Computed values

MoPt₆Ni₅ (space group Immm, no. 71)
functional: PBEsol
cell length a: 3.799 Å
b: 7.276 Å
lattice parameter c: 11.42 Å
calculated density: 16.41 g/cm^3
mean nearest-neighbour distance: 2.610 Å
shortest interatomic distance: 2.601 Å

Fe₄Pd₄Ni (space group I4/mmm, no. 139)
functional: PBEsol
cell length a: 8.030 Å
lattice parameter c: 3.601 Å
calculated density: 10.12 g/cm^3
mean nearest-neighbour distance: 2.584 Å
shortest interatomic distance: 2.566 Å

bcc Na
functional: PBEsol
cell length a: 4.172 Å
measured: a = 4.225 Å (bcc, at low temperature)

Au₂Zn₃Sn₂ (space group P6₃/mmc, no. 194), In substituting for Sn (In_Sn), 1 in 12
functional: r2SCAN
cell length a: 4.489 Å
lattice parameter c: 15.83 Å
average bond length at the dopant site (7 nearest neighbors): 2.893 Å
ΔV/V (per-atom volumes): -0.389 %

Cr3Si-type Mo₃Al
functional: r2SCAN
cell length a: 4.950 Å
measured: a = 4.96 Å (cP8)

KAuS₃ (space group C2/c, no. 15)
functional: HSE06
cell length a: 6.459 Å
b: 12.43 Å
lattice parameter c: 7.520 Å
calculated density: 3.699 g/cm^3
mean nearest-neighbour distance: 2.351 Å
β (conventional cell): 98.85 deg

TiSi₇C₈ (space group Cm, no. 8)
functional: HSE06
cell length a: 21.07 Å
b: 3.097 Å
lattice parameter c: 5.379 Å

Sc₂Pd₂Sn (space group P4/mbm, no. 127)
functional: r2SCAN
cell length a: 7.471 Å
lattice parameter c: 3.401 Å

K₂ScInO₄ (space group P2/m, no. 10), P substituting for O (P_O) (next to 2 In and 1 Sc), 1 in 16
functional: HSE06
cell length a: 5.748 Å
b: 3.291 Å
lattice parameter c: 6.583 Å
average bond length at the dopant site (3 nearest neighbors): 2.570 Å
ΔV/V (per-atom volumes): 5.299 %

Na₂LiAu₃ (space group P6₃/mmc, no. 194), K substituting for Na (K_Na), 1 in 12
functional: r2SCAN
cell length a: 5.574 Å
lattice parameter c: 8.709 Å
average bond length at the dopant site (16 nearest neighbors): 3.310 Å
ΔV/V (per-atom volumes): 1.538 %

Ba2Pt5Ga4 (space group Fmmm), Zn substituting for Ga, 1 in 12
functional: r2SCAN
cell length a: 5.774 Å
b: 10.26 Å
lattice parameter c: 15.30 Å
average bond length at the dopant site (5 nearest neighbors): 2.581 Å
ΔV/V (per-atom volumes): -0.214 %

As₂O₃ (space group C2, no. 5)
functional: rev-vdW-DF2
cell length a: 8.488 Å
b: 4.512 Å
lattice parameter c: 5.250 Å
calculated density: 3.845 g/cm^3
mean nearest-neighbour distance: 1.807 Å
β (conventional cell): 121.8 deg
measured: As2O3 (amorphous): density = 3738 kg/m³ (298 K)

Sr3SiO (space group Pnma)
functional: r2SCAN
cell length a: 7.144 Å
b: 10.09 Å
lattice parameter c: 7.123 Å
measured: a = 7.12, b = 10.07, c = 7.12 Å (powder X-ray diffraction, on the paper's own axes)

AsP₃ (space group R3, no. 146)
functional: r2SCAN
cell length a: 7.918 Å
lattice parameter c: 4.560 Å

Ba₂WO₃F₄ (space group Cc, no. 9), Br substituting for O (Br_O) (site 3 of 3), 1 in 12
functional: HSE06
cell length a: 12.20 Å
b: 9.281 Å
lattice parameter c: 7.511 Å
average bond length at the dopant site (2 nearest neighbors): 2.576 Å
ΔV/V (per-atom volumes): 6.745 %

KInH (space group R3̄m, no. 166)
functional: r2SCAN
cell length a: 5.125 Å
lattice parameter c: 20.87 Å